YTiTa2O8 in P2; DFT (LDA); net magnetization: 0.08 μ_B/atom
Ta2V2HfCr7Mo4 in I-42m, No. 121; DFT (PBEsol); V/N: 13.8 Å^3/atom
Sr2CoPd3Al4 in P-4m2; PBEsol+SOC; net magnetization: 0.05 μ_B/atom
ZrNb3Se8 in R-3m, No. 166, +2.4% biaxial strain in the (0001) plane; hybrid DFT (HSE06); mean density of states in a window of roughly ±0.4 eV centred on EF: 0.402 states/eV per atom
AgAlO2 in R3m, No. 160; vdW-DF2; V/N: 13.7 Å^3/atom; vs measured: AgAlO2 (P63/mmc): volume = 11.09 Å³/atom (diffraction)
LiBa2PtO6 in P4/mmm, No. 123; DFT (PBEsol); mean density of states in a window of roughly ±0.2 eV centred on EF: 1.016 states/eV per atom
Au2Sn3Pb in Pn-3m, No. 224; hybrid DFT (HSE06); formation energy from the elements: -0.03 eV/atom
VMnCoCu in Pmmm; DFT (r2SCAN) (remark: doubtful); V/N: 12.1 Å^3/atom
tetragonal CaTiO3 in I4/mcm, No. 140, +1.5% shear strain between [100] and [001]; DFT (LDA); theoretical smallest valence-to-conduction band gap at the same k-point: 2.266 eV; vs measured: unstrained CaTiO3 (orthorhombic perovskite, Pnma): smallest direct gap = 3.5 eV (Gamma-Gamma, approximate)
CSi4 in I-4m2, No. 119; DFT (PBEsol); V/N: 15.6 Å^3/atom
C28H30O2S2 in P-1, No. 2; r2SCAN+D3(BJ) (remark: without LO-TO splitting); ω_max(Γ): 3193 cm⁻¹
L12 Ni3Sn in Pm-3m, -1% biaxial strain in the (001) plane; DFT (PBEsol); mean Fermi velocity ⟨vF⟩: 1.540 10⁵ m/s; E_strained − E_unstrained: 2.203 meV per atom; direction-averaged in-plane stress σip (positive for tension): -2.830 GPa